Ni by r2SCAN -> elastic constant C12 181.5 GPa, elastic constant C44 146.1 GPa, largest spin moment on one atom 0.722 μB, Poisson's ratio (Hill average) 0.296, longitudinal speed of sound in a polycrystal 6.307 km/s, transverse speed of sound in a polycrystal 3.395 km/s; vs measured: C12 = 147.3 GPa (fcc), C44 = 124.7 GPa (cubic, single crystal, 298 K), ordered moment = 0.62 μB (for Ni, neutron scattering), Poisson's ratio = 0.31 (293 K), longitudinal speed of sound = 5.63 km/s (293 K, isotropic solid), transverse speed of sound = 3.13 km/s (polycrystal)
bcc Fe in Im-3m by r2SCAN+rVV10 -> elastic constant C12 152.9 GPa, elastic constant C44 104.5 GPa, largest spin moment on one atom 2.757 μB; vs measured: C12 = 134.7 GPa (α, single crystal), C44 = 116 GPa (bcc, 250 K), ordered moment = 2.2 μB (for Fe, neutron scattering)
β-Co by LDA -> elastic constant C12 221.0 GPa, elastic constant C44 185.9 GPa, largest spin moment on one atom 1.617 μB, Poisson's ratio (Hill average) 0.292, longitudinal speed of sound in a polycrystal 6.805 km/s, transverse speed of sound in a polycrystal 3.690 km/s; vs measured: C12 = 160 GPa (298 K), C44 = 92 GPa (298 K), Poisson's ratio = 0.337 (β (fcc), 298 K); Co (P63/mmc): longitudinal speed of sound = 5.73 km/s (298 K), transverse speed of sound = 3.1 km/s (293 K); Co (cubic close-packed (fcc), nanocrystalline, Fm-3m): ordered moment = 1.8 μB (film, 21.6 nm, for Co, 300 K, SQUID magnetometry)
ScNi3 in Pm-3m, on the lattice of ScPd3 by PBEsol -> elastic constant C12 28.34 GPa, elastic constant C44 44.75 GPa, largest spin moment on one atom 0.221 μB, Poisson's ratio (Hill average) 0.188, longitudinal speed of sound in a polycrystal 4.063 km/s, transverse speed of sound in a polycrystal 2.519 km/s
Mn2NiGaN in P4/mmm by PBEsol -> elastic constant C12 179.0 GPa, elastic constant C13 120.0 GPa, elastic constant C33 338.9 GPa, elastic constant C44 65.01 GPa
CoAl in Pm-3m, on the lattice of RuAl by PBE -> elastic constant C12 64.51 GPa, elastic constant C44 81.91 GPa, largest spin moment on one atom 0.245 μB, Poisson's ratio (Hill average) 0.241, longitudinal speed of sound in a polycrystal 5.326 km/s, transverse speed of sound in a polycrystal 3.111 km/s
Mn3Si in Pm-3m by PBEsol -> elastic constant C12 219.4 GPa, elastic constant C44 158.2 GPa, largest spin moment on one atom 1.597 μB, Poisson's ratio (Hill average) 0.354; vs measured: Mn3Si (Heusler type, Fm-3m): ordered moment = 0.2 μB (for Mn, Mn II site, approximate)
L12 Fe3Pt in Pm-3m by revPBE -> elastic constant C12 174.8 GPa, elastic constant C44 52.18 GPa, largest spin moment on one atom 2.740 μB, Poisson's ratio (Hill average) 0.446, longitudinal speed of sound in a polycrystal 4.251 km/s, transverse speed of sound in a polycrystal 1.332 km/s; vs measured: ordered moment = 2.7 μB (Cu3Au type, for Fe, 4.2 K, atomically ordered)
TiAgAl2 in Fm-3m by PBE -> elastic constant C12 91.10 GPa, elastic constant C44 43.48 GPa, largest spin moment on one atom 0.537 μB, Drude plasma energy (mean over directions) 3.732 eV, resistivity times mean free path, ρλ (mean over directions) 12.07 10⁻¹⁶ Ω m², Poisson's ratio (Hill average) 0.403
zinc-blende NiO in F-43m by PBEsol -> elastic constant C12 154.9 GPa, elastic constant C44 36.47 GPa, largest spin moment on one atom 1.346 μB; vs measured: NiO (Fm-3m): ordered moment = 1.81 μB (single crystal, for Ni, form factor extrapolated to Q = 0, neutron diffraction)
perovskite SrFeO3 by PBE -> elastic constant C12 96.99 GPa, elastic constant C44 104.7 GPa, Poisson's ratio (Hill average) 0.242, longitudinal speed of sound in a polycrystal 7.007 km/s, transverse speed of sound in a polycrystal 4.090 km/s, elastic Debye temperature 599.7 K
MoNiSi in F-43m by PBE -> elastic constant C12 153.3 GPa, elastic constant C44 46.26 GPa, largest spin moment on one atom 1.112 μB, Poisson's ratio (Hill average) 0.389, longitudinal speed of sound in a polycrystal 5.836 km/s, transverse speed of sound in a polycrystal 2.483 km/s
Fe3N4 in Fd-3m by PBEsol -> elastic constant C12 227.4 GPa, elastic constant C44 102.0 GPa, Poisson's ratio (Hill average) 0.344, longitudinal speed of sound in a polycrystal 8.451 km/s, transverse speed of sound in a polycrystal 4.120 km/s, elastic Debye temperature 671.0 K
YCu2Er in Fm-3m, on the lattice of YCu2In by r2SCAN -> elastic constant C12 97.34 GPa, elastic constant C44 56.59 GPa, largest spin moment on one atom 2.893 μB, Poisson's ratio (Hill average) 0.328, longitudinal speed of sound in a polycrystal 4.564 km/s, transverse speed of sound in a polycrystal 2.311 km/s
B2 CoTi by r2SCAN+rVV10 -> elastic constant C12 105.4 GPa, elastic constant C44 92.70 GPa, largest spin moment on one atom 1.385 μB, Poisson's ratio (Hill average) 0.266, longitudinal speed of sound in a polycrystal 6.534 km/s, transverse speed of sound in a polycrystal 3.687 km/s; vs measured: C12 = 129 GPa (rectangular parallelepiped resonance), C44 = 68 GPa (rectangular parallelepiped resonance)
rock-salt CrN by revPBE (remark: not the ground state) -> elastic constant C12 118.3 GPa, elastic constant C44 105.7 GPa, largest spin moment on one atom 2.266 μB, Poisson's ratio (Hill average) 0.264, longitudinal speed of sound in a polycrystal 7.672 km/s, transverse speed of sound in a polycrystal 4.345 km/s; vs measured: ordered moment = 2.4 μB (for Cr, in the orthorhombic phase below the Néel point, by neutron diffraction); CrN (Fm-3m): Poisson's ratio = 0.22 (film)
IrCo2Al in P4/mmm by PBE -> elastic constant C12 100.9 GPa, elastic constant C13 196.0 GPa, elastic constant C33 251.6 GPa, elastic constant C44 175.5 GPa, largest spin moment on one atom 1.107 μB, Drude plasma energy (mean over directions) 4.780 eV
MnRh in Pm-3m by PBEsol -> elastic constant C12 163.3 GPa, elastic constant C44 123.9 GPa, largest spin moment on one atom 3.385 μB, Poisson's ratio (Hill average) 0.299, longitudinal speed of sound in a polycrystal 5.836 km/s, transverse speed of sound in a polycrystal 3.123 km/s; vs measured: MnRh (tetragonal CuAu (L1_0) type, P4/mmm): ordered moment = 2.3 μB (for Mn, 77 K, neutron diffraction)
AuMn in Pm-3m by WC (remark: not the ground state) -> elastic constant C12 122.8 GPa, elastic constant C44 76.94 GPa, largest spin moment on one atom 4.058 μB, Poisson's ratio (Hill average) 0.364; vs measured: AuMn (CsCl type, tetragonally distorted at room temperature, P4/mmm): ordered moment = 4.6 μB (for Mn, extrapolated to 0 K)
TiNiAl2 in Fm-3m by PBE -> elastic constant C12 118.0 GPa, elastic constant C44 34.69 GPa, largest spin moment on one atom 0.651 μB, Poisson's ratio (Hill average) 0.444